Calculated properties

Compound	Space group	Case	Method	Remark	Calculated band gap [eV]	experimental value
tetragonal lead(II) oxide	-	-0.5% isotropic strain within the (001) plane	MS2	-	1.15	unstrained PbO (α-PbO litharge, tetragonal, P4/nmm): band gap = 1.92 eV
ZrHfO4	P-4m2	-	revPBE	-	4.28	-
AlBAs2	I212121	-2% uniaxial strain along [001]	LAK	-	1.33	-
Al2SeS	-	sheet	PBEsol	-	1.99	-
Li6PBi	P-6m2	+1.5% isotropic strain within the (0001) plane	LDA (VWN)	-	0.31	-
HgZnSSe	P3m1	-	PBEsol	doubtful: the gap is so narrow that the bands may be crossed or inverted	0.14	-
niobium(V) oxide	Pbam	-1.5% isotropic strain within the (001) plane	HSE06	-	3.91	unstrained Nb2O5 (phase not stated): band gap = 3.49 eV (approximate)
beta-dimolybdenum nitride	-	+1.2% isotropic strain within the (001) plane	LDA	-	0.00	unstrained Mo2N (phase not stated): band gap = 0 eV (a metal, no gap)
Ga2AlP3	P3m1	+1% isotropic strain within the (11-20) plane	PBE+D3(BJ)+SOC	-	1.59	-
Ge3Sn3Si2	Cm	at 1.5 GPa	PBE	-	0.00	-
cubic strontium molybdate(IV)	Pm-3m	-	PBE+U	-	0.00	-
InNbC2	P3m1	ordered P3m1 structure with 12% unlike-atom pairs	PBE	-	0.00	-
WVSe4	-	ultrathin sheet	PBEsol	-	0.00	-
ordered Si2.5Ge0.5C2	Cm	under uniaxial strain of +1% in the [100] direction	PBEsol	-	0.00	-
WSe2	P63/mmc	on the lattice of WS2	HSE06@PBE	-	1.02	unstrained WSe2 (2H, P63/mmc): band gap = 1.3 eV (time-resolved ARPES)
Mg3Sc	Pm-3m	-	PBE+U	-	0.00	-
ordered GeTe0.5S0.5	P4/mmm	-	r2SCAN	-	0.00	-
potassium telluride	Fm-3m	-	HSE06	-	2.57	-
lithium thiogallate	P-3m1	under biaxial strain of +3% in the (0001) plane, other dimensions fixed	GW (G0W0@PBE)	-	2.54	unstrained LiGaS2 (Pna21): band gap = 3.93 eV (300 K, optical absorption)
CuBiO2	Immm	-2.25% isotropic strain within the (010) plane	HSE06	-	1.63	-
ZnAl2P2I2	Fmm2	C2 order with 100% unlike pairs	PBE	-	1.33	-
IrCoSi2	P21	+2.4% uniaxial strain along [001], other dimensions held	PBE	-	0.00	-
PbBi2SnO6	R32	at 6 GPa	HSE06	-	1.65	-
LuGa2AlO6	Cm	at 3 GPa	HSE06@PBE	-	4.92	-
K4ZnBiAs	R3m	+0.5% isotropic strain within the (10-10) plane	HSE06@PBE	-	0.95	-
K2MnPI	Ima2	-	PBE	not the ground state	0.34	-
SnGe3Si2N8	Pm	-	HSE06@PBE	-	3.61	-
β-iron(II) selenide	P4/nmm	-	rVV10	doubtful	0.00	-
ordered AlTe0.25Se0.5S0.25	P3	-1% isotropic strain within the (0001) plane	HSE06@PBE	-	1.86	-
ZrPdS4	P2/m	-	rVV10	doubtful: the gap is so narrow that the bands may be crossed or inverted	0.08	-
NdAuAl4Ge2	R-3m	-1% isotropic strain within the (10-10) plane	PBE	-	0.00	unstrained NdAuAl4Ge2 (R-3m): band gap = 0 eV (metallic, no gap)
AuAgGa2	Fm-3m	at 3 GPa	revPBE	-	0.00	-